Computed values

Crystal; Space group; Case; Theory; Remark; Result; measured
monoclinic Cd₃S₂Se₄Te₂Zn₅; Cm; -; r²SCAN; -; average volume per atom 25.5 Å³/atom; -
Hf2Pt3; I4/mmm; -; r²SCAN; -; average volume per atom 17.6 Å³/atom; -
KTaN2; I-42d; (110) surface, 6.1 Å film; r²SCAN; -; surface energy σ 1.84 J/m2; -
trigonal Hf₂SSe₅Ti; P3m1; point defect Cl_S, sublattice concentration 1/4; rev-vdW-DF2; doubtful: it includes the strain energy of another functional's geometry; substitution energy 0.05 eV; -
Ti2CuAl4; R3m; (11-20) surface, 5.6 Å film; PET-MAD-S 1.6 (machine-learned potential); -; surface energy σ 1.42 J/m2; -
hexagonal NiZn₃Zr₂(10-10); P6₃/mmc; 8.8-Å-thick slab; r²SCAN; -; surface energy σ 1.58 J/m2; -
wurtzstannite copper zinc silicon selenide; -; point defect Pb_Si, sublattice concentration 1/4; DSH; doubtful; calculated width of the largest electronic gap close to EF 1.228 eV; undoped Cu2ZnSiSe4 (wurtz-stannite, Pmn21): band gap 2.2 eV (300 K, indirect)
orthorhombic Na₂PtTe₂; Cmc2₁; -; HSE; -; average volume per atom 27.7 Å³/atom; -
tetragonal CuNb₃Ru₄(100); I4/mmm; 11.0-Å-thick slab; HISS; -; electronic DOS in a window of about ±0.2 eV centered on the Fermi energy 0.359 states/eV per atom; -
tetragonal Ag₃Ca₄Mg; P4/mmm; point defect Li_Ag (site 2 of 3), sublattice concentration 1/12; MACE-MPA-0 (machine-learned potential); -; substitution energy 0.51 eV; -
cubic cesium hexafluorogermanate (Cs₂GeF₆); Fm-3m; -; r²SCAN; -; cell parameter a 8.967 Å; a = 9.021 Å (299 K, powder X-ray diffractometer)
LaCu2GaSn; P4/nmm; (100) surface, 4.4 Å film; GGA-PBEsol; doubtful: the cells may differ in a second way, such as a distortion that only some of them made, so their differences needn't come from the stated change; work function Φ 4.12 eV; -
rhombohedral HgMgO₂; R-3m; point defect Cu_Mg, sublattice concentration 1/13; optPBE-vdW; -; "M_tot per cell 0.999 μ_B; maximum local spin moment 0.610 μ_B"; -
Ti5NbAl6; Immm; (001) surface, 17.8 Å film; r²SCAN+SOC; doubtful: it includes the strain energy of another functional's geometry; surface energy σ 1.76 J/m2; -
rutile GeO2; P42/mnm; Ru substituting for Ge, 1 in 16; HLE16; -; "M_tot per cell 2 μ_B; maximum local spin moment 1.540 μ_B"; -
BaRhPtIn2; P4/nmm; -; GGA-PBEsol; -; frequency of the lowest Γ-point optical mode (negative values denote imaginary frequencies) 33.99 cm^-1; -
monoclinic AlFrPo₂; C2/c; -; HSE; -; ΔEf -0.75 eV per atom; -
rhombohedral P₄SbY₅(11-20); R-3m; 8.0-Å-thick slab; r²SCAN; -; electronic DOS in a window of about ±0.2 eV centered on the Fermi energy 0.114 states/eV per atom; -
cubic F₆FeY(001); Fm-3m; 12.3-Å-thick slab; LDA; -; valence band maximum below the vacuum level 7.24 eV; -
orthorhombic Ag₂HgI₂S; Cmc2₁; -; LDA; -; calculated electronic band gap 1.26 eV; -
orthorhombic palladium diselenide (PdSe₂); Pbca; point defect Ir_Pd, sublattice concentration 1/8; HSE; -; calculated E_gap (HOMO-LUMO) 0.000 eV; -
Cd4ZnHgS3Te3; Cm; -; r²SCAN; -; average volume per atom 29.0 Å³/atom; -
B19′ PdTi(010); -; 9.0-Å-thick slab; r²SCAN; -; "mean distance to the closest neighbouring atom 2.636 Å; separation of the film's two opposite outermost atomic planes 6.816 Å; shortest nearest-neighbor distance 2.601 Å"; -
rhombohedral N₃Y₄; R-3m; -; r²SCAN; -; electronic DOS in a window of about ±0.2 eV centered on the Fermi energy 0.231 states/eV per atom; -